Within PBE+D3(BJ), S4SnV (P3m1) is found to have a maximum local spin moment of 1.081 μ_B.
Within revPBE, NiO (nickel monoxide) (R-3m) is found to have a maximum local spin moment of 1.328 μ_B. Measurements on it find an ordered moment of 2 μB (rhombohedral, for Ni, neutron diffraction).
Ca2FeO6Sb (P21/m) (at 4.5 GPa) was studied in HSE03 (remark: not the ground state), where its maximum local spin moment equals 4.227 μ_B.
NiPS3 (nickel thiophosphate) (C2/m) (+0.75% biaxial strain in the (001) plane) was studied in DFT (LDA), where its maximum local spin moment equals 1.038 μ_B. In the lab, unstrained NiPS3 (monoclinic layered honeycomb, C2/m) shows an ordered moment of 1.05 μB (for Ni, quoted from earlier experiment).